Simulation summary

We ran DFT (PBEsol) on GeSi2 (space group Imma) (at a pressure of 1.5 GPa) and found that its distance from Si to its farthest first-shell neighbor is 2.393 Å and its ΔV/V is -1.668 %.

When ZrTa3Si4 (space group Pmmm) is calculated with PET-OMat-S (machine-learned potential), the bulk modulus is 155 GPa.

When SrBaZr2O6 (space group Pmm2) is calculated with DFT (PBE), the theoretical energy band gap is 3.3 eV.

We ran hybrid DFT (HSE06) on trigonal Cs3Sb2Br9 (space group P-3m1) and found that its theoretical energy band gap is 2.6 eV. When it is measured, the optical gap is 2.31 eV (layered vacancy-ordered perovskite, powder, UV-vis reflectance).

When ZrTiCo2Si4 (space group Pm) is calculated with DFT (PBEsol), the minimum distance from Co to its nearest neighbors is 2.313 Å and the distance from Co to its farthest first-shell neighbor is 2.624 Å.

When LaTaN2O (space group Fmmm) (-1% [010] uniaxial strain) is calculated with DFT (r2SCAN), the theoretical smallest direct gap is 1.133 eV. In experiments on unstrained LaTaN2O (alloy, Imma), the band gap is 2.0 eV (optical measurement).

We ran DFT (PBEsol) on AgIn2 (space group I4/mmm) and found that its average DOS within approximately ±0.2 eV of the Fermi level is 0.368 states/eV per atom and its average Fermi velocity is 12.18 10⁵ m/s.

We ran DFT (PBEsol) on Mo4CP2 (space group P-62m) (on the lattice of V4CP2) and found that its average DOS within approximately ±0.4 eV of the Fermi level is 0.554 states/eV per atom.

We ran PBE+U on Na2CoF5 (space group C2/c) and found that its heat of formation is -2.7 eV atom⁻¹.

When a sheet of HfO2 is calculated with revPBE, the theoretical smallest direct gap is 5.162 eV.

We ran DFT (r2SCAN) on a freestanding sheet of ordered Hf0.5Zr0.5Se2 and found that its softest optical mode frequency at q = 0 (negative if unstable) is 55.39 cm⁻¹.

When TiTaAg2 (space group P4/mmm) is calculated with SCAN, the magnetic moment per atom is 0.2 Bohr magnetons per atom.

We ran DFT (PBEsol) on ZrSi3O8 (space group P-4m2) ((001)-plane biaxial strain: -3%) and found that its average electron effective mass is 0.81 m_e.

When a freestanding sheet of HfZrSnS6 (biaxial strain ε_∥ = +2.4%) is calculated with DFT (PBE), the electron affinity χ is 6.0 eV.

We ran GW (G0W0@LDA) on Ga2AlP3 (space group P3m1) (-1% biaxial strain in the (0001) plane) and found that its theoretical smallest direct gap is 2.827 eV.

We ran optB88-vdW on Mg3Au (space group P63/mmc) ((0001)-plane biaxial strain: +0.8%) and found that its average DOS within approximately ±0.2 eV of the Fermi level is 0.271 states/eV per atom, its strain-induced change in total energy is 1.118 meV/atom and its mean in-plane normal stress in the tension-positive convention is 1.128 GPa.